Calculated properties

Calculations on γ-glycine (C2H5NO2) (at a pressure of 4 GPa) with LDA yield a calculated smallest direct gap of 5.040 eV. When C2H5NO2 (P31) at ambient pressure is measured, the optical gap is 4.86 eV (UV-vis transmission).